BaZnSnS4 (Fdd2): calculated and measured properties

### Volume
| source | value | notes |
|---|---|---|
| r²SCAN+rVV10 | 26.5 Å³/atom | calculated |
| r²SCAN | 27.12 Å³/atom | calculated |
| expt. | 26.78 Å³/atom | diffraction |

### Band gap
| source | value | notes |
|---|---|---|
| r²SCAN+rVV10 | 2.75 eV | calculated |
| HSE | 3.42 eV | calculated |
| r²SCAN | 2.78 eV | calculated |
| expt. | 3.25 eV | orthorhombic |

### Density
| source | value | notes |
|---|---|---|
| r²SCAN+rVV10 | 4.03 g/cm³ | calculated |
| r²SCAN | 3.93 g/cm³ | calculated |
| expt. | 3.84 g/cm³ | orthorhombic, directly measured, not X-ray |
| expt. | 3.99 g/cm³ | orthorhombic, calculated from X-ray cell |